- Ge2 Si1 Sn1 (#160), -1% biaxial strain in the (10-10) plane: DFT (PBEsol) average volume per atom 24 Å³/atom
- Mo1 Se6 Te2 W3 (#25), -1% uniaxial strain along [001]: HSE06@PBE calculated minimum direct energy gap 1.359 eV
- MoSeS (P-3m1), +1.6% biaxial strain in the (0001) plane: rev-vdW-DF2 hole eff. mass (directional harmonic avg.) 0.796 m0, total energy per atom referenced to zero strain 6.847 meV per atom, mean in-plane normal stress in the tension-positive convention 3.661 GPa
- romarchite (tin monoxide): PBE+D3 lowest optical-branch frequency at the BZ center (negative for an imaginary mode) 100.1 cm^-1
- cubic perovskite SRO: DFT (PBEsol) density of states within about 0.2 eV of the Fermi energy 0.608 states/eV per atom, DOS spin polarization near E$_F$ 9.06 %
- Al3InP4 (P-43m), -0.5% biaxial strain in the (001) plane: SevenNet-l3i5 (machine-learned potential) lowest optical-branch frequency at the BZ center (negative for an imaginary mode) 100.1 cm^-1
- PbZrCO (P3m1): DFT-LDA (remark: doubtful: it includes the strain energy of another functional's geometry) E$_f$ -0.6 eV/atom
- Ga1 In1 S1 Te1 (#6), +2.4% biaxial strain in the (001) plane: AM05 average volume per atom 31 Å³/atom
- CaPbHf2O6 (Amm2): SevenNet-0 (machine-learned potential) B$_0$ 124 GPa
- Ga1 In2 N3 (#8): DFT (PBE) a 12.76 Å, b 3.447 Å, c-axis length 8.205 Å, mass per unit volume 6.503 g/cm3, mean nearest-neighbor separation 2.056 Å, conventional-cell β 104.8 degrees
- Hf2 Mg3 O7 (#36): SevenNet-0 (machine-learned potential) (remark: without LO-TO splitting) highest optical phonon frequency at Γ 718 cm^-1
- wurtzite MgTe (P63mc): DFT (PBEsol) mass per unit volume 3.775 g/cm3, mean nearest-neighbor separation 2.788 Å, a 4.562 Å, c-axis length 7.413 Å, minimum nearest-neighbour distance for Mg 2.788 Å [observed: density = 3.86 g/cm³ (wurtzite, calculated (X-ray) density), a = 4.54, c = 7.395 Å]